Simulation summary

In the lab, Ga2AlN3 (alloy, P63mc) shows a band gap of 4.09 eV (film, photoluminescence peak). According to HSE06 hybrid DFT, Ga₂AlN₃ in Cmc2₁ has a calculated lowest direct bandgap of 4.02 eV. According to HSE06 hybrid DFT, TaNbO₅ in Pnma has a calculated band gap of 3.9 eV. At the r2SCAN meta-GGA level, the (210) surface plane of Zn₁₆Si₁₆Sb₃₁P in C2 (remark: may be polar) shows a specific surface energy of 0.7 J/m^2. According to G0W0 with spin-orbit coupling, ordered Mg₀.₅Hg₀.₅Se in I4̄2d has a calculated band gap of 1.9 eV. At the r²SCAN+rVV10 level, Sr₂Pd₂Sn in Fdd2 shows a formation enthalpy of -0.8 eV/atom. At the r²SCAN+rVV10 level, Cu₃TaTe₂Se₂ in Cmm2 shows a cell volume per atom of 24 Å^3/atom. At the r2SCAN meta-GGA level, AgZn₂InS₄ in I4̄ shows an optical dielectric constant calculated with r2SCAN of 5.97. According to the study of a defect (r²SCAN, against HSE06's band edges), Co on Fe's site in FeAsS in P21/c has a ΔE_f of the defect at midgap under optimal growth conditions for its formation of 0.40 eV. According to r2SCAN meta-GGA, NbSiO4 in Pmmn has an elastic shear modulus of 75 GPa and a Young's modulus of 189 GPa. At the r2SCAN meta-GGA level, the (310) surface plane of Zr₃TaN₄ in Pm3̄m shows a specific surface energy of 1.9 J/m^2. At the r2SCAN meta-GGA level, Ca₂Rh₃Si₅ in C2/c shows a formation enthalpy of -0.8 eV/atom. Experiment gives Al4C3 (R-3m) a band gap of 2.3 eV (single crystal, optical absorption). According to an optimally tuned hybrid, rhombohedral aluminum carbide has a calculated band gap of 2.4 eV. At the r2SCAN meta-GGA level, beryllium at an interstitial site in ordered In₀.₅Ga₀.₅O in R3̄m (remark: may include the filling of a band) shows a Be binding energy (one added atom) of 0.13 eV. According to r2SCAN meta-GGA, the (010) surface plane of Ba₇In₃O₂ in Cmmm (remark: on the Ba2O side of (010), N next to Ba, H to Ba and O) has a NH₃ dissociation barrier relative to the adsorbed molecule at the r2SCAN level of 0.27 eV and a r2SCAN TS energy for NH₃ dissociation relative to the gas-phase molecule and clean surface of -0.173 eV. At the r2SCAN meta-GGA level, the (201) surface of Nb3Ge2 in P4/mbm shows a specific surface energy of 1.9 J/m^2. According to HSE06 hybrid DFT, ordered Cd₀.₈Zn₀.₂S in R3m has a calculated lowest direct bandgap of 2.23 eV.